Simulation summary

At the LDA level, Cu2InGaO4 [P-3m1] shows an atomic volume of 12 Å3/atom.

According to PET-OMat-S (machine-learned potential), Mg2MnFeO6 [P4/mmm] has an atomic volume of 11 Å3/atom.

At the PET-OMat-S (machine-learned potential) level, Pt2Pd2GeSi3 [Pm] shows an atomic volume of 16 Å3/atom.

According to r2SCAN, InLiO [P-42m] has an atomic volume of 16 Å3/atom.

At the PBEsol level, Cu2MnGaSe4 [I-4] (+0.5% strain applied along the [001] axis) shows an atomic volume of 21 Å3/atom.

At the PBE level, BVSi2 [R3m] shows an atomic volume of 12 Å3/atom.

At the PBEsol level, CuCo2O4 [R3m] (+1% strain applied along the [0001] axis) shows an atomic volume of 9 Å3/atom.

According to GFN1-xTB (tight binding), Ga4SbN3 [P-43m] has an atomic volume of 16 Å3/atom.

Experiment gives NaNbS2 (P63/mmc) a volume of 17.81 Å³/atom (diffraction). According to PBE, NaNbS2 [P63/mmc] has an atomic volume of 18 Å3/atom.

According to r2SCAN+rVV10, InB3N2As2 [P3m1] has an atomic volume of 13 Å3/atom.

As measured, VN (Fm-3m) at ambient pressure has a volume of 8.79 Å³/atom (diffraction). According to vdW-DF-cx, VN [P4/nmm] (under an applied pressure of 8 GPa) has an atomic volume of 8 Å3/atom.

At the GFN1-xTB (tight binding) level, WMoSSe3 [P3m1] (+1.6% strain applied along the [11-20] axis) shows an atomic volume of 19 Å3/atom.

According to PET-MAD-S 1.6 (machine-learned potential), Mg2CdZnSe4 [Pm] (-1% uniaxial strain along [100]) has an atomic volume of 26 Å3/atom.

Measurements on Mg2Sn (Fm-3m) find a volume of 25.80 Å³/atom (diffraction). According to PBE+D3(BJ), antifluorite Mg2Sn has an atomic volume of 25 Å3/atom.

According to PBEsol, Cs2PbGeBr6 [Fm-3m] has an atomic volume of 36 Å3/atom.

According to PBE, Cs2TlBiBr6 [Fm-3m] has an atomic volume of 44 Å3/atom.

In experiments on SnO2 (P42/mnm), the volume is 11.92 Å³/atom (diffraction). At the PBE level, fluorite-type SnO2 [Fm-3m] shows an atomic volume of 12 Å3/atom.

At the PET-OMAD-S+D3(BJ) (machine-learned potential) level, CdSiP2 [I-42d] shows an atomic volume of 20 Å3/atom.

According to PBEsol, CdMgSSe [P3m1] has an atomic volume of 25 Å3/atom.

According to PET-OMat-S (machine-learned potential), TlAlSSe [R3m] has an atomic volume of 23 Å3/atom.

At the SevenNet-0 (machine-learned potential) level, GeTiO4 [P-3m1] (P-3m1 chemical order, 62% hetero-pairs) shows an atomic volume of 23 Å3/atom.

At the PBEsol level, TlGaAlP3 [Imm2] shows an atomic volume of 22 Å3/atom.

At the EAM (force field) level, MoPt [P4/mmm] shows an atomic volume of 16 Å3/atom.

According to PET-MAD-S 1.6 (machine-learned potential), HfGe3O8 [Cmmm] has an atomic volume of 10 Å3/atom.

When unstrained YOCl (P4/nmm) is measured, the volume is 16.75 Å³/atom (diffraction). At the PBE level, tetragonal YOCl [P4/nmm] (+1.5% biaxial strain parallel to (110)) shows an atomic volume of 18 Å3/atom.

According to PBEsol, WCrRu2N4 [P3m1] (remark: not the ground state) has an atomic volume of 10 Å3/atom.

Measurements on unstrained Si3N4 (P63/m) find a volume of 10.39 Å³/atom (150 K, diffraction). At the PBEsol level, beta-Si3N4 [P63/m] (+1% strain applied along the [0001] axis) shows an atomic volume of 11 Å3/atom.

According to PBE, HfWCN [R3m] (under an applied pressure of 10 GPa) has an atomic volume of 11 Å3/atom.

When CoCO3 (R-3c) is measured, the volume is 9.39 Å³/atom (diffraction). At the CHGNet 0.3.0 (machine-learned potential) level, CoCO3 [R-3c] shows an atomic volume of 10 Å3/atom.

At the GFN1-xTB (tight binding) level, GaInP2 [P3m1] shows an atomic volume of 24 Å3/atom.

At the LDA level, Mo4As3P [C2] (+1% biaxial strain parallel to (100)) shows an atomic volume of 15 Å3/atom.

According to PET-MAD-S 1.6 (machine-learned potential), Ga3Al2As4Sb [R3m] (+1.6% biaxial strain in the (0001) plane) has an atomic volume of 25 Å3/atom.